{"formula": "CdCl2-type nickel chloride", "xc": "RPBE", "remark": "it relaxed far from the starting structure", "a-axis lattice constant [Å]": 3.556, "c [Å]": 21.584, "experiment": "a = 3.48 Å"}
{"formula": "La₂S₅Zr", "sg": "#62", "xc": "SCAN", "a-axis lattice constant [Å]": 11.582, "b [Å]": 8.218, "c [Å]": 7.439, "experiment": "a = 11.478, b = 8.201, c = 7.38 Å (100 K, diffraction, on the paper's own axes)"}